Benchmark for NaFe(PO4)F (Pbcn)

Volume
- measured: 12.87 Å³/atom (293 K, diffraction)
- calculated, r2SCAN+U: 12.79 Å³/atom